Computed values

compound  space group  case  functional  remark  result  lab value
L12 AlNi3  -  -  DFT-HSE06  -  density of states within about 0.2 eV of the Fermi energy 0.216 states/eV per atom; degree of spin polarisation around EF 19.58 %; maximum atom-resolved spin moment 0.518 Bohr magnetons  ordered moment = 0.075 μB (cubic Cu3Au type (L1_2), for Ni, magnetisation)
rock-salt TiN  Fm-3m  biaxially strained by -1% in the (111) plane  LAK  -  density of states within about 0.2 eV of the Fermi energy 0.418 states/eV per atom; avg. Fermi velocity vF 7.120 10⁵ m/s; E(ε) − E(0) 3.315 meV atom⁻¹; direction-averaged in-plane stress σip (positive for tension) -6.172 GPa  -
AuZn5  P-62m  -  DFT-HSE06  -  density of states within about 0.2 eV of the Fermi energy 0.144 states/eV per atom  -
W3Ti2CN4  P3m1  -  DFT-HSE06  -  density of states within about 0.2 eV of the Fermi energy 0.312 states/eV per atom  -
Pd2Ca2Si  Immm  constrained to the La2Pd2Si lattice  DFT-r2SCAN  doubtful  density of states within about 0.2 eV of the Fermi energy 0.508 states/eV per atom  -
RuVNb4  P4/mmm  -  DFT (LDA)  -  density of states within about 0.2 eV of the Fermi energy 0.926 states/eV per atom  -
MoW  Cmmm  -  GAM  -  density of states within about 0.2 eV of the Fermi energy 0.487 states/eV per atom; avg. Fermi velocity vF 7.179 10⁵ m/s  -
AlGa3Sr  I4mm  -  OFR2  -  density of states within about 0.2 eV of the Fermi energy 0.209 states/eV per atom  -
ZnCu2Sc3  P4/mmm  uniaxial strain ε = +1% along [110]  DFT-HSE06  -  density of states within about 0.2 eV of the Fermi energy 0.512 states/eV per atom; E(ε) − E(0) 0.742 meV atom⁻¹; σ_uniaxial (tensile > 0) 1.195 GPa  -
Ga2Mo3VC2  P3m1  -  DFT-r2SCAN  -  density of states within about 0.2 eV of the Fermi energy 0.640 states/eV per atom  -
W3Hf2Ta  P4/mmm  constrained to the TaNb2W3 lattice  DFT (LDA)  -  density of states within about 0.2 eV of the Fermi energy 1.160 states/eV per atom  -
GaY2  I4/mmm  -  DFT (LDA)  -  density of states within about 0.2 eV of the Fermi energy 0.867 states/eV per atom; avg. Fermi velocity vF 2.680 10⁵ m/s  -
Zr2MgN  R-3m  -  DFT (LDA)  -  density of states within about 0.2 eV of the Fermi energy 0.789 states/eV per atom; avg. Fermi velocity vF 2.840 10⁵ m/s  -
LaNi3Cu2  P6/mmm  +1.2% biaxial strain in the (0001) plane  HISS  -  density of states within about 0.2 eV of the Fermi energy 0.284 states/eV per atom; E(ε) − E(0) 3.083 meV atom⁻¹; direction-averaged in-plane stress σip (positive for tension) 2.785 GPa  -
Al3PdIr2Ti3  P-62m  -  DFT-r2SCAN  -  density of states within about 0.2 eV of the Fermi energy 0.257 states/eV per atom  -
RuIr3  P4/mmm  -  DFT (LDA)  -  density of states within about 0.2 eV of the Fermi energy 0.884 states/eV per atom; avg. Fermi velocity vF 6.513 10⁵ m/s  -
YSrO4  Cm  -  TM  doubtful: a missing or small moment may come from starting with too little spin, or none  density of states within about 0.2 eV of the Fermi energy 0.993 states/eV per atom  -
AuScC2  Amm2  constrained to the ScNiC2 lattice  TM  -  density of states within about 0.2 eV of the Fermi energy 0.226 states/eV per atom; avg. Fermi velocity vF 4.497 10⁵ m/s  -
Ni2PdMoGe2  P4mm  uniaxial strain ε = -0.5% along [001]  rev-vdW-DF2  -  density of states within about 0.2 eV of the Fermi energy 0.836 states/eV per atom  -
C15 Co2Zr  -  uniaxial strain ε = +1.6% along [001]  DFT-PBEsol  -  density of states within about 0.2 eV of the Fermi energy 1.248 states/eV per atom; Drude plasma energy ħω_p averaged over directions 3.838 eV; ab-plane unscreened plasma frequency 3.816 eV; ωp ∥ c 3.882 eV; product of resistivity and electron mean free path, averaged over directions 8.366 10⁻¹⁶ Ω m²; (ρλ)_ab 8.493 10⁻¹⁶ Ω m²  -
WMo3C4  P-6m2  -  HSE12  -  density of states within about 0.2 eV of the Fermi energy 0.134 states/eV per atom  -
Sn3Ge4C  P3m1  under uniaxial strain of +2% in the [0001] direction, other dimensions fixed  revTPSS  doubtful  density of states within about 0.2 eV of the Fermi energy 0.151 states/eV per atom  -
NiPt2Zr  P4/mmm  -  optPBE-vdW  -  density of states within about 0.2 eV of the Fermi energy 0.305 states/eV per atom; avg. Fermi velocity vF 2.522 10⁵ m/s; polycrystalline shear modulus in the Voigt-Reuss-Hill approximation 88.03 GPa; polycrystalline Young's modulus (Hill) 230.1 GPa; second-order elastic constant C11 284.4 GPa; second-order elastic constant C12 156.7 GPa  -
AlB2-type ZrB2  -  biaxially strained by -0.5% in the (10-10) plane  DFT (LDA)  -  density of states within about 0.2 eV of the Fermi energy 0.101 states/eV per atom; E(ε) − E(0) 1.030 meV atom⁻¹; direction-averaged in-plane stress σip (positive for tension) -3.368 GPa  -
Mn2MgP2  P-3m1  -  DFT (LDA)  -  density of states within about 0.2 eV of the Fermi energy 0.661 states/eV per atom; degree of spin polarisation around EF -39.24 %; maximum atom-resolved spin moment 1.213 Bohr magnetons  -
InZnTiHf  P4mm  (001) plane strained biaxially by +2.4%, remaining dimensions unchanged  DFT-r2SCAN  -  density of states within about 0.2 eV of the Fermi energy 0.986 states/eV per atom; avg. Fermi velocity vF 2.525 10⁵ m/s; E(ε) − E(0) 15.10 meV atom⁻¹; direction-averaged in-plane stress σip (positive for tension) 5.127 GPa  -
TaCo2Si3  P-4m2  -  DFT-PBEsol  -  density of states within about 0.2 eV of the Fermi energy 0.414 states/eV per atom; polycrystalline shear modulus in the Voigt-Reuss-Hill approximation 84.33 GPa; polycrystalline Young's modulus (Hill) 221.5 GPa; second-order elastic constant C11 305.8 GPa; second-order elastic constant C12 142.8 GPa; second-order elastic constant C13 140.7 GPa  -
Ti3TaN2  Imm2  -  revTPSS  doubtful: the average over energy may be far from the value at the Fermi level itself, and can even change the other way  density of states within about 0.2 eV of the Fermi energy 0.514 states/eV per atom  -
Li4Pt2Ba  I4/mmm  constrained to the BaPt2Au4 lattice  HSE03  -  density of states within about 0.2 eV of the Fermi energy 0.479 states/eV per atom  -
Zn4NiAu  P4/mmm  -  DFT-PBEsol  -  density of states within about 0.2 eV of the Fermi energy 0.299 states/eV per atom; second-order elastic constant C11 133.2 GPa; second-order elastic constant C12 145.9 GPa; second-order elastic constant C13 118.9 GPa; second-order elastic constant C33 167.9 GPa; second-order elastic constant C44 71.45 GPa  -
Al2In3N4Sb  R3m  -  DFT-r2SCAN  -  density of states within about 0.2 eV of the Fermi energy 0.108 states/eV per atom  -
PtSnS2Te2  P3m1  biaxially strained by -1% in the (0001) plane  SCAN  -  density of states within about 0.2 eV of the Fermi energy 0.238 states/eV per atom  -